Calculated properties

HSE06 predicts that CsSnClI2 in Pmmm has a calculated E_gap of 2.38 eV.
LDA gives Fe2RuPb in Fm-3m (using the Fe2RuGa cell parameters) a calculated E_gap of 0.00 eV.
GW (G₀W₀@PBE) gives ordered Ga0.75Al0.25N in P3m1 (-0.75% strain applied along the [0001] axis) a calculated E_gap of 3.40 eV. Experimentally, Ga0.75Al0.25N (alloy, amorphous) has an optical gap of 4.1 eV (film, from transmission cutoff near 300 nm, UV-visible transmission).
PBE+D3(BJ) predicts that Bi2Te3 in R-3m (-2.25% biaxial (0001) strain at constant perpendicular cell length) has a calculated E_gap of 0.27 eV. In experiments on unstrained Bi2Te3 (R-3m), the band gap is 0.14 eV (300 K, optical absorption).
LDA predicts that 2H-WSe2 has a calculated E_gap of 0.92 eV. In experiments on it, the band gap is 1.2 eV (2H).
PBE0@PBE gives ordered Ga0.8Al0.2As in Imm2 (ε = +2.25% along [010], all other strain components zero) a calculated E_gap of 1.84 eV. Experimentally, Ga0.8Al0.2As (alloy, F-43m) has a band gap of 1.76 eV (film, low temperature, -400 mV bias, photocurrent onset).
PBEsol+U predicts that ordered Mg0.25Zn0.75O in I-42m (ε_biax = -1.5% in the (100) plane) has a calculated E_gap of 1.86 eV. In the lab, Mg0.25Zn0.75O (alloy, P63mc) shows a band gap of 3.83 eV (film, optical absorption).
PBE0@PBE gives a sheet of WMoS4 a calculated E_gap of 3.05 eV.